First-principles data

Crystal	Symmetry	Case	Functional	Remark	Highest zone-center phonon frequency [cm⁻¹]	measured
Ba2Zn7In	P-4m2	-	PET-OMat-S (machine-learned potential)	doubtful: it relaxed to a cell whose proportions differ from the given one's by over 8%; without LO-TO splitting	146	-
HfAg3	Pm-3m	-	SevenNet-0 (machine-learned potential)	without LO-TO splitting	149	-
PtSbSe	Pmn21	-	PBEsol	without LO-TO splitting	210	-
K2ZrCu2S4	C2/m	-	PET-OMat-S (machine-learned potential)	without LO-TO splitting	318	-
InAlPAs	Pmn21	on the lattice of InGaPAs	PBEsol	without LO-TO splitting	417	-
La4In2O	I4/mmm	-	PBEsol	without LO-TO splitting	343	-
Fe3CoPdMn	P3m1	-	PET-OMat-S (machine-learned potential)	without LO-TO splitting	259	-
PdAu5Ga2Bi2	P3m1	-	PET-OMat-S (machine-learned potential)	doubtful: it relaxed to a cell whose proportions differ from the given one's by over 8%; without LO-TO splitting	171	-
Pt6Cu2Zn	Fmmm	-	PET-OMat-S (machine-learned potential)	without LO-TO splitting	216	-
HfAuAg	I4mm	-	HSE06	without LO-TO splitting	168	-
Lu3MoO	R-3c	-	PET-OMat-S (machine-learned potential)	without LO-TO splitting	336	-
W2HfVN4	R3m	-	SevenNet-l3i5 (machine-learned potential)	doubtful: it relaxed to a cell whose proportions differ from the given one's by over 8%; without LO-TO splitting	648	-
MnFePb2	P4/mmm	-	PET-OMat-S (machine-learned potential)	doubtful: it relaxed to a cell whose proportions differ from the given one's by over 8%; without LO-TO splitting	158	-
V7Ag	I4/mmm	-	MACE-MPA-0 (machine-learned potential)	without LO-TO splitting	229	-
tetragonal perovskite barium titanate	-	-	r²SCAN	without LO-TO splitting	553	highest zone-centre phonon = 515 cm⁻¹ (single crystal, Raman)
InScAl2N4	P3m1	-	PBEsol	without LO-TO splitting	753	-